Simulation summary

| formula | space group | case | functional | remark | result | experiment |
|---|---|---|---|---|---|---|
| Cu2MgSiS4 | P-3m1, trigonal | - | PBE+rVV10L | - | density of states within about 0.2 eV of the Fermi level 0.422 states/eV per atom | - |
| Bi2TiAlO6 | I4/m | at 3 GPa | DFT-LDA | doubtful | density of states within about 0.2 eV of the Fermi level 0.330 states/eV per atom | - |
| PtFe | R-3m | - | DFT (PBEsol) | - | density of states within about 0.2 eV of the Fermi level 0.755 states/eV per atom; mean Fermi velocity 4.479 10⁵ m/s; spin polarisation near the Fermi level -50.06 %; largest spin moment on one atom 2.831 μB | PtFe (P4/mmm): ordered moment 2.8 μB (for Fe) |
| Hf3Ag3Sn2 | P4mm | - | DFT-LDA | - | density of states within about 0.2 eV of the Fermi level 0.327 states/eV per atom | - |
| face-centered cubic niobium | - | - | DFT (PBE) | - | density of states within about 0.2 eV of the Fermi level 1.495 states/eV per atom; mean Fermi velocity 5.106 10⁵ m/s | - |
| body-centered cubic silver | - | - | PBE+rVV10L | doubtful | density of states within about 0.2 eV of the Fermi level 0.287 states/eV per atom | - |
| CuBi | R-3m, rhombohedral | on the lattice of CuIn | DFT (PBEsol) | - | density of states within about 0.2 eV of the Fermi level 0.318 states/eV per atom; mean Fermi velocity 13.46 10⁵ m/s | - |
| hcp yttrium | - | - | DFT (PBE) | - | density of states within about 0.2 eV of the Fermi level 1.939 states/eV per atom; mean Fermi velocity 2.640 10⁵ m/s | - |
| Sr2TiMnO6 | P4/mmm, tetragonal | -1.6% biaxial strain in the (001) plane | DFT (PBE) | not the ground state; doubtful | density of states within about 0.2 eV of the Fermi level 0.069 states/eV per atom; spin polarisation near the Fermi level 75.92 % | - |
| TaNbCN | P4/mmm, tetragonal | +2.4% biaxial strain in the (100) plane | BLYP | - | density of states within about 0.2 eV of the Fermi level 0.447 states/eV per atom; mean Fermi velocity 7.540 10⁵ m/s; energy relative to the unstrained cell 20.71 meV/atom; mean in-plane stress, positive in tension 11.77 GPa | - |
| Ti3AlC | Pm-3m | - | rVV10 | - | density of states within about 0.2 eV of the Fermi level 0.606 states/eV per atom | - |
| RhCo2Ni | Pmm2, orthorhombic | +1.2% uniaxial strain along [010] | DFT (PBEsol) | - | density of states within about 0.2 eV of the Fermi level 1.046 states/eV per atom; spin polarisation near the Fermi level -42.18 %; largest spin moment on one atom 1.895 μB | - |